Simulation summary

Within SevenNet-l3i5 (machine-learned potential), Co$_{4}$Pd$_{3}$Ni$_{3}$ [P3m1, no. 156] is found to have a formation enthalpy of 0.07 eV/atom.

C$_{4}$F$_{6}$ [R-3m, no. 166] was studied in PBEsol+D3(BJ) (remark: doubtful: it includes the strain energy of another functional's geometry), where its formation enthalpy equals -1.06 eV/atom.

ordered InAlAs$_{0.5}$P$_{2.5}$ [I-4m2, no. 119] was studied in OFR2, where its formation enthalpy equals -0.25 eV/atom.

Within r2SCAN, LaAgSb [P63/mmc] is found to have a formation enthalpy of -0.93 eV/atom.

Sc$_{2}$FeAl$_{4}$Ge$_{2}$ [I4/mmm, no. 139] was studied in MACE-MPA-0 (machine-learned potential), where its formation enthalpy equals -0.54 eV/atom.

B11 TiAg was studied in PBEsol, where its formation enthalpy equals -0.08 eV/atom. As measured, it has a formation enthalpy of -3.199 kJ/mol (powder, direct synthesis calorimetry).

Within rev-vdW-DF2, Mo$_{2}$IrCo$_{5}$ [Amm2, no. 38] is found to have a formation enthalpy of -0.14 eV/atom.

Within MACE-MPA-0 (machine-learned potential), PbSnMgTe$_{3}$ [C2/m, no. 12] (C2 chemical order, 57% hetero-pairs) (remark: doubtful: a label or description may not fit the structure that was computed) is found to have a formation enthalpy of -0.51 eV/atom.

MgScPdNi [F-43m, no. 216] was studied in PBEsol, where its formation enthalpy equals -0.56 eV/atom.

ScTaCo$_{4}$Ga$_{2}$ [P-6m2, no. 187] was studied in MACE-MPA-0 (machine-learned potential), where its formation enthalpy equals -0.30 eV/atom.

Within MACE-MPA-0 (machine-learned potential), Pb$_{3}$SiO$_{5}$ [I4/mcm, no. 140] is found to have a formation enthalpy of -1.75 eV/atom.

CaMnF$_{6}$ [P312, no. 149] was studied in vdW-DF-cx (remark: doubtful: it includes the strain energy of another functional's geometry), where its formation enthalpy equals -3.12 eV/atom.

Fe5Sn2Si [Cmmm] was studied in PBEsol (remark: not the ground state), where its formation enthalpy equals 0.03 eV/atom.

Within SCAN+rVV10, Ag$_{2}$Sn$_{3}$Pb [Pn-3m, no. 224] (remark: doubtful: it includes the strain energy of another functional's geometry) is found to have a formation enthalpy of 0.11 eV/atom.

Hf$_{2}$PtNiSi$_{2}$ [R3m, no. 160] was studied in mBEEF, where its formation enthalpy equals -0.95 eV/atom.

Mn$_{3}$PtNi$_{2}$ [Pmma, no. 51] was studied in TM (remark: doubtful: it includes the strain energy of another functional's geometry), where its formation enthalpy equals -0.15 eV/atom.

FeCo$_{2}$Ni$_{9}$ [P4/mmm, no. 123] was studied in SevenNet-0 (machine-learned potential), where its formation enthalpy equals 0.01 eV/atom.

Within AM05, Hf$_{3}$VO$_{8}$ [R-3m, no. 166] (remark: doubtful: it includes the strain energy of another functional's geometry) is found to have a formation enthalpy of -3.16 eV/atom.

Within PBEsol, Ti$_{5}$Mo [P-3m1, no. 164] is found to have a formation enthalpy of 0.01 eV/atom.

C$_{9}$H$_{7}$N$_{3}$OSe [P-1, no. 2] was studied in rVV10, where its formation enthalpy equals -0.13 eV/atom.

AuSnBi [Fddd, no. 70] was studied in PET-OMat-S (machine-learned potential), where its formation enthalpy equals -0.03 eV/atom.

Within LDA, Ti2N2O [Cmc21] (remark: doubtful: it includes the strain energy of another functional's geometry) is found to have a formation enthalpy of -2.04 eV/atom.

Within SevenNet-0 (machine-learned potential), PbBF$_{5}$ [Pmn2$_{1}$, no. 31] is found to have a formation enthalpy of -2.65 eV/atom.

IrGe2 [C2/m] was studied in MACE-MPA-0 (machine-learned potential), where its formation enthalpy equals -0.24 eV/atom.

PdPtNi$_{2}$Si$_{4}$ [P1, no. 1] (P1 chemical order, 33% hetero-pairs) was studied in BEEF-vdW (remark: doubtful: it includes the strain energy of another functional's geometry), where its formation enthalpy equals -0.47 eV/atom.

ordered Cd$_{0.75}$Hg$_{0.25}$S$_{0.5}$Te$_{0.5}$ [R3m, no. 160] was studied in r2SCAN, where its formation enthalpy equals -0.53 eV/atom.

Within r2SCAN+D3(BJ), HfSnS2Te2 [P-3m1] is found to have a formation enthalpy of -0.75 eV/atom.

Y$_{6}$MoO$_{12}$ [R-3, no. 148] was studied in BLYP (remark: doubtful: it includes the strain energy of another functional's geometry), where its formation enthalpy equals -3.48 eV/atom.

NaGaCl3Br [Cc] was studied in MACE-MPA-0 (machine-learned potential) (remark: doubtful: it relaxed to a cell whose proportions differ from the given one's by over 8%), where its formation enthalpy equals -1.47 eV/atom.

Within PET-OMat-S (machine-learned potential), Ti2MnIr2PdMg2 [P-4m2] is found to have a formation enthalpy of -0.52 eV/atom.

Within PET-OMat-S (machine-learned potential), ordered Hf$_{0.25}$Zr$_{0.25}$Ti$_{0.5}$PdCuZn [I-42m, no. 121] is found to have a formation enthalpy of -0.38 eV/atom.

Rh$_{5}$Co [P-3m1, no. 164] was studied in SevenNet-l3i5 (machine-learned potential), where its formation enthalpy equals 0.03 eV/atom.